We ran LDA on CoNiSi2 (Pmn21) (+1% biaxial strain in the (001) plane) and found that its volume per atom is 11.5 Å³/atom.
We ran MACE-MPA-0 (machine-learned potential) on rock-salt ThC (Fm-3m) and found that its volume per atom is 19.1 Å³/atom.
We ran r²SCAN+rVV10 on GaBN2 (P-62m, #189) and found that its volume per atom is 11.2 Å³/atom.
We ran PBEsol on ordered ZnS0.25Se0.75 (Cm, #8) and found that its volume per atom is 21.6 Å³/atom.
When NiSi (Pnma) is measured, the volume is 12.09 Å³/atom (diffraction). We ran LDA on NiSi (nickel monosilicide) (P63/mmc, #194) and found that its volume per atom is 14.7 Å³/atom.
We ran r2SCAN on Ti2MoPtSi4 (titanium molybdenum platinum silicide) (Pm, #6) and found that its volume per atom is 14.6 Å³/atom.
When Cu2BiS3 (copper bismuth sulfide) (P21/c, #14) is calculated with PBEsol, the volume per atom is 21.0 Å³/atom.
When CsNaGeF6 (F-43m, #216) is calculated with PBEsol, the volume per atom is 17.0 Å³/atom.
We ran PBE on delafossite YCuO2 (R-3m) and found that its volume per atom is 15.6 Å³/atom.
We ran PBEsol on WNbAsP3 (Cm, #8) (-1.2% biaxial strain in the (001) plane) and found that its volume per atom is 15.3 Å³/atom.
When ordered Mg0.25Hg0.5Zn0.25S (Pmm2, #25) is calculated with MACE-MPA-0 (machine-learned potential), the volume per atom is 24.3 Å³/atom.
We ran SevenNet-l3i5+D3(BJ) (machine-learned potential) on GaAl6N7 (gallium aluminum nitride) (R3m, #160) (at 10 GPa) and found that its volume per atom is 10.1 Å³/atom.